Calculated properties

[PBE+D3(BJ)] ilmenite-type ZnGeO₃ (R3̄), -1% strain applied along the [11̄00] axis: theoretical energy band gap = 2.04 eV
[SevenNet-l3i5 (machine-learned potential)] C15 CaPd2 (Fd-3m), at 6 GPa: mean atomic volume = 18.4 Å³/atom
[DFT (PBEsol)] CuPTe₂ (R3̄m): lowest zone-centre optic mode frequency (negative when imaginary) = 99.51 cm^-1
[DFT-LDA] CuAu-I GaAlAs₂, biaxially strained by -1.5% in the (001) plane, cell otherwise fixed: electron effective mass = 0.15 m₀
[rev-vdW-DF2] ScGe2BiSe5 (P3m1): mean atomic volume = 25.1 Å³/atom
[DFT (PBE)] FePd (R3̄m), (101̄0) in-plane biaxial strain of -1%: DOS within ~0.2 eV of EF = 0.944 states/eV per atom, ⟨vF⟩ = 3.637 10⁵ m/s, near-EF spin polarization = -70.85 %, largest atomic spin magnetic moment = 3.001 Bohr magnetons, strain energy = 2.486 meV atom⁻¹, average in-plane stress (σxx + σyy)/2 (tensile > 0) = -2.826 GPa; vs observed: unstrained FePd (CuAu (L1_0) type, ordered, P4/mmm): ordered moment = 2.9 μB (for Fe, extrapolated to 0 K, neutron diffraction and magnetization)
[MACE-MPA-0 (machine-learned potential)] FePtNi6 (Fm-3m), -1% biaxial strain in the (111) plane: mean atomic volume = 11.6 Å³/atom
[DFT (PBE)] Zr₂W₃N₅ (R3̄m), at 20 gigapascals: theoretical energy band gap = 0.00 eV
[PBE+D3(BJ)] 2H-WSe₂, biaxially strained by -3.6% in the (0001) plane, cell otherwise fixed: strain energy = 41.67 meV atom⁻¹, average in-plane stress (σxx + σyy)/2 (tensile > 0) = -10.12 GPa
[PBE+D3(BJ)] β-BiI, biaxially strained by +4.5% in the (001) plane, cell otherwise fixed: electron effective mass = 0.18 m₀; vs observed: BiI (C2/m): electron mass = 0.15 m_e (2.6e+18 carriers per cm³, in the basal plane, Shubnikov-de Haas cyclotron mass)
[DFT (PBEsol)] Ag3CuNi2Sn2 (Pm): DOS within ~0.2 eV of EF = 0.445 states/eV per atom
[DFT (PBEsol)] Cu3In2AlO6 (C2/m): E_f = -1.42 eV atom⁻¹
[DFT-LDA] rock-salt CaSe (Fm-3m), +2.4% uniaxial strain along [111]: static dielectric constant κ = 12.0; vs observed: unstrained CaSe (Fm-3m): static permittivity = 7.8
[rVV10] CdMgS2 (P-6m2) (remark: without LO-TO splitting): highest Γ-point phonon frequency = 344 cm^-1
[DFT (PBE)] Ta₆AlSiC₄ (P6̄m2): mean atomic volume = 13.2 Å³/atom
[DFT (PBEsol)] Mn₂IrPd (C2/m): DOS within ~0.4 eV of EF = 0.992 states/eV per atom, largest atomic spin magnetic moment = 3.081 Bohr magnetons
[DFT (PBEsol)] Mn₃ZnF₈ (P4̄2m), +2.4% [001] uniaxial strain, lateral dimensions fixed: largest atomic spin magnetic moment = 4.466 Bohr magnetons, strain energy = 2.472 meV atom⁻¹, longitudinal stress in uniaxial tension (+) or compression (−) = 3.131 GPa
[PBEsol+SOC] Sc3SnGe (Pm-3m): DOS within ~0.2 eV of EF = 0.571 states/eV per atom
[SevenNet-0 (machine-learned potential)] KRhIn (F-43m): mean atomic volume = 26.5 Å³/atom
[revPBE+D3(BJ)] GaAl3O6 (R-3), R-3 order with 12% unlike pairs: theoretical energy band gap = 4.57 eV; vs observed: GaAl3O6 (alloy, R-3c): band gap = 7.88 eV (film, XPS energy-loss onset)
[HSE06@PBE] La3LuO6 (Pm), +5.4% shear strain between [001] and [010]: theoretical energy band gap = 5.61 eV
[MACE-MPA-0 (machine-learned potential)] Si₃CO₈ (P1): mean atomic volume = 14.7 Å³/atom
[PET-OMat-S (machine-learned potential)] Sc₃In₂N₅ (R3̄m), at 2 gigapascals: mean atomic volume = 12.0 Å³/atom
[DFT (PBEsol)] Re₂Al (I4/mmm): ρ0λ within the basal plane = 11.08 10⁻¹⁶ Ω m², out-of-plane (c-axis) ρλ product = 13.62 10⁻¹⁶ Ω m²